Computed values

## CrGe2LiO6 pyroxene
r2SCAN0 results
net magnetic moment: 0.30 μB/atom

## hcp Tm [P63/mmc]
hybrid DFT (HSE06) results
remark: 4f moments left out
net magnetic moment: 0.66 μB/atom
experiment: saturation moment per atom 7.14 μB (low-temperature saturation magnetization)

## gadolinium monosilicide [Pnma]
DFT (r2SCAN) results
remark: in its own antiferromagnetic order
net magnetic moment: 0.00 μB/atom
experiment: saturation moment per atom 3.65 μB (single crystal, in a saturating field, 4.2 K, pulsed-field magnetization up to 40 T)

## bixbyite gadolinium(III) oxide
vdW-DF2 results
net magnetic moment: 0.00 μB/atom

## monoclinic cupric fluoride [P21/c]
revPBE+D3 results
remark: in its own antiferromagnetic order
net magnetic moment: 0.00 μB/atom

## half-Heusler BiGdPd
hybrid DFT (HSE06) results
remark: in its own antiferromagnetic order
net magnetic moment: 0.00 μB/atom

## chromium diantimonide [Pnnm]
DFT (r2SCAN) results
remark: in its own antiferromagnetic order
net magnetic moment: 0.00 μB/atom
experiment: CrSb2 (I4/mcm): saturation moment per atom 0.4 μB (saturation moment)

## fluorite-type lanthanum dihydride
MS2 results
net magnetic moment: 0.00 μB/atom

## dimolybdenum nitride [I41/amd]
BLYP results
net magnetic moment: 0.00 μB/atom

## HoIr [Pm-3m]
RPBE results
remark: 4f moments left out
net magnetic moment: 0.00 μB/atom

## B2 nickel titanium
r2SCANh results
net magnetic moment: 0.99 μB/atom

## EuP2Zn2 [P-3m1]
DFT (PBEsol) results
net magnetic moment: 1.40 μB/atom
experiment: saturation moment per atom 1.4 μB (trigonal anti-La2O3 (CaAl2Si2) type, single crystal, in a saturating field, magnetisation versus field)

## Mo3Sb7 [Im-3m]
DFT (LDA) results
net magnetic moment: 0.00 μB/atom

## hexagonal vanadium disilicide
DFT (PBEsol) results
net magnetic moment: 0.00 μB/atom

## orthorhombic CuGeO3 [Pmma]
r2SCAN0 results
remark: in its own antiferromagnetic order
net magnetic moment: 0.00 μB/atom

## B3Cd4GdO10 [Cm]
HSEsol results
remark: in its own antiferromagnetic order
net magnetic moment: 0.00 μB/atom

## CdCsGdSe3 [Cmcm]
rev-vdW-DF2 results
remark: in its own antiferromagnetic order
net magnetic moment: 0.00 μB/atom

## chalcanthite (CuSO4·5H2O)
revPBE results
remark: it relaxed far from the starting structure
net magnetic moment: 0.05 μB/atom

## Mn2Sc Laves phase
DFT (r2SCAN) results
remark: in its own antiferromagnetic order
net magnetic moment: 0.00 μB/atom

## orthorhombic O3TiY
vdW-DF2 results
net magnetic moment: 0.20 μB/atom
experiment: saturation moment per atom 0.16 μB (orthorhombic GdFeO3-type perovskite, single crystal, magnetometry)

## skutterudite EuRu4Sb12
r2SCAN0 results
net magnetic moment: 0.41 μB/atom
experiment: saturation moment per atom 0.365 μB (filled skutterudite, polycrystal, 2.1 K, saturated above 1 T)

## skutterudite CeP12Ru4
LAK results
net magnetic moment: 0.00 μB/atom

## iron digermanide [I4/mcm]
MS2 results
remark: in its own antiferromagnetic order
net magnetic moment: 0.00 μB/atom

## schafarzikite (FeO4Sb2)
PBE+U results
remark: in its own antiferromagnetic order
net magnetic moment: 0.00 μB/atom

## FeLa4Sb2Se10 [Pbcm]
B3LYP results
remark: in its own antiferromagnetic order
net magnetic moment: 0.00 μB/atom

## mullite-type Bi2Fe4O9
r2SCAN+rVV10 results
remark: in its own antiferromagnetic order
net magnetic moment: 0.00 μB/atom

## tetragonal cerium dicarbide
PBE+D3 results
net magnetic moment: 0.00 μB/atom

## C15 TaV2
HSE06+D3 results
net magnetic moment: 0.16 μB/atom

## gadolinium monoarsenide [Fm-3m]
HSEsol results
remark: in its own antiferromagnetic order
net magnetic moment: 0.00 μB/atom

## FeSi-type manganese silicide
r2SCAN0 results
net magnetic moment: 0.01 μB/atom
experiment: saturation moment per atom 0.2 μB (below Curie temperature)

## AlB2-type MnB2 [P6/mmm]
r2SCAN+D4 results
remark: in its own antiferromagnetic order
net magnetic moment: 0.00 μB/atom
experiment: saturation moment per atom 0.0633 μB (AlB2 type)

## EuKS4Si [P21]
RPBE results
net magnetic moment: 0.86 μB/atom